Simulation summary

With r²SCAN+rVV10, we obtain for Cu2FeGaTe4 (space group P-4m2) an energy above the lowest-energy combination of other phases of 66 meV per atom. With vdW-DF3-opt2, we obtain for RbBiTeS (space group #160) a calculated band gap of 1.34 eV. With r²SCAN+rVV10, we obtain for β-K2SO4-type Cs2SeO4 (space group Pnma) an enthalpy of formation of -1.62 eV atom⁻¹. In the lab, it shows a formation enthalpy of -272.34 kcal/mol, or -1.6871 eV/atom (298 K). Calculations on half-Heusler TiRuSb with r²SCAN+rVV10 yield a maximum on-site magnetic moment of 0.53 Bohr magnetons, a magnetization of 0.17 T, a magnitude of the spin polarisation of the Fermi-level density of states of 45 % and an energy by which FM order is favored over the best competing order of 13.4 meV per magnetic atom. Calculations on Dy4TiS6 (space group #12) with r2SCAN yield a cell volume per atom of 21.8 Å³/atom. With HSE06, we obtain for KCuO (space group Pnma) a cell volume per atom of 21.3 Å³/atom. In the lab, KCuO (I-4m2) shows a volume of 19.82 Å³/atom (diffraction). Calculations on HfZrSeS5 (space group Pm) with r²SCAN+rVV10 yield an average electron effective mass of 0.24 m_e. With r2SCAN, we obtain for ordered Sr1.25Ca0.75Si (space group #6) a DOS effective mass of electrons mde of 0.36 m_e, a minimum directional electron effective mass of 0.13 m_e, a largest principal value of the conduction-band effective mass tensor of 0.69 m_e, an energy separation to the next conduction band at the CBM of 0.82 eV, a density of states effective mass of holes mdh of 2.29 m_e and a hole effective mass in the lightest direction of 0.64 m_e. With r2SCAN, we obtain for calcium metaborate-I a mass density of 2.71 g/cm³, an energy above the lowest-energy combination of other phases of 22 meV per atom and an atomization energy per atom of 6.60 eV atom⁻¹. As measured, it has a density of 2.7 g/cm³ (orthorhombic). Calculations on Ho3Mg2N4 (space group #166) with r2SCAN yield a cell volume per atom of 13.4 Å³/atom. Calculations on Zr4CuSi (space group I422) with PBEsol yield an ω_log of 15.0 meV, a λL (clean limit) of 79 nm, a coherence length ξ of the defect-free superconductor of 119 nm, a relative width of the superconducting gap distribution on the Fermi surface of 37 % and a λ⟨ω²⟩ of 186 meV². Calculations on RhSn (space group #62) with r2SCAN yield a cell volume per atom of 18.7 Å³/atom. Measurements on RhSn (P213) find a volume of 16.90 Å³/atom (diffraction). With r2SCAN, we obtain for YIrP (space group #198) a magnetization M of 0.00 μ_B/atom. With r2SCAN, we obtain for ZrRu2Zn (space group #225) a magnetization M of 0.00 μ_B/atom. With r²SCAN+rVV10, we obtain for BaSi2 (barium disilicide) (space group #191) a cell volume per atom of 24.9 Å³/atom. In experiments on it, the volume is 26.87 Å³/atom (diffraction). Calculations on Li2Sc3O5 (space group #12) with r2SCAN yield a cell volume per atom of 10.1 Å³/atom. Calculations on K2B2TeO6 (space group #166) with r2SCAN yield a mass density of 3.66 g/cm³ and an atomization energy per atom of 5.02 eV atom⁻¹. Calculations on Ba2MgSi (space group #129) with PBE yield an enthalpy of formation of -0.26 eV atom⁻¹. Calculations on Li3BrCl2 (space group P-3m1) with PBEsol, at 300 K with vibrations yield a V(300 K) from PBEsol including phonons of 18.31 Å³/atom. Calculations on Th3Al2Si3H (space group #189) with r2SCAN yield a line resistivity at 8 nm linewidth and 300 K (square cross-section, r2SCAN) of 50.7 μΩ cm. Calculations on RaSr2Ca (space group #166) with PBEsol yield an enthalpy of formation of 0.04 eV atom⁻¹. Calculations on LaAuGeH (space group P-3m1) with r2SCAN yield a r2SCAN plasma frequency of 3.36 eV, a line resistivity at 8 nm linewidth and 300 K (square cross-section, r2SCAN) of 96.7 μΩ cm, a phonon contribution to the resistivity at 77 K (Ziman formula, r2SCAN meta-GGA) of 17.32 μΩ cm, a temperature coefficient of the phonon-limited resistivity at 300 K in r2SCAN of 0.35 % per K, a τ_Drude (300 K, r2SCAN) of 5.5 fs and a ratio of the largest to the smallest principal resistivity calculated with r2SCAN of 1.73. With r²SCAN+rVV10, we obtain for WSCl4 (tungsten thiotetrachloride) (space group #79) a cell volume per atom of 26.9 Å³/atom. Experiment gives WSCl4 (P-1) a volume of 26.27 Å³/atom (diffraction). With rev-vdW-DF2, we obtain for TaI2OF5 (space group #8) a cell volume per atom of 22.0 Å³/atom.